First-principles data

With DD-r2SCANH, we obtain for HfNb3S6 (space group R-3) a calculated minimum vertical band gap of 1.098 eV.

Calculations on Al2BP3 (space group I-4m2) with mBJ yield a calculated minimum vertical band gap of 1.765 eV.

With HSE06, we obtain for Br4InKTl2 (space group P2/m) ((100) biaxial strain, ε∥ = -2.4%, ε⊥ = 0) a calculated minimum vertical band gap of 2.235 eV.

Calculations on CK4N4Si (space group C2/m) with GGA-PBEsol yield a calculated minimum vertical band gap of 1.260 eV.

With DD-RSH-CAM, we obtain for ordered Ba0.25Ca0.75Se (space group P4/mmm) (under 4 GPa) a calculated minimum vertical band gap of 3.248 eV.

Calculations on Cd3AsBr3 (space group Pm) with GGA-PBEsol yield a calculated minimum vertical band gap of 0.686 eV.

Calculations on ZrCl4 (zirconium chloride) (space group I-42m) (under 8 GPa) with HISS yield a calculated minimum vertical band gap of 5.756 eV.

Calculations on Si7Ge9 (space group P3m1) with HISS+SOC yield a calculated minimum vertical band gap of 1.149 eV.

Experimentally, unstrained GeI2 (P-3m1) has a band gap of 2.59 eV (optical measurement). With TASK, we obtain for CdI2-type GeI2 (space group P-3m1) (+0.75% biaxial strain in the (0001) plane) a calculated minimum vertical band gap of 2.821 eV.

Calculations on MgS3Zn2 (space group I-4m2) with PBEsol+D3 yield a calculated minimum vertical band gap of 2.491 eV.

With HSE06, we obtain for ordered Si0.5Ge0.5O2 (space group P1) (under 2 GPa) a calculated minimum vertical band gap of 6.544 eV.

With DD-RSH-CAM, we obtain for Ag2Ba2S5SeY2 (space group Cm) a calculated minimum vertical band gap of 2.495 eV.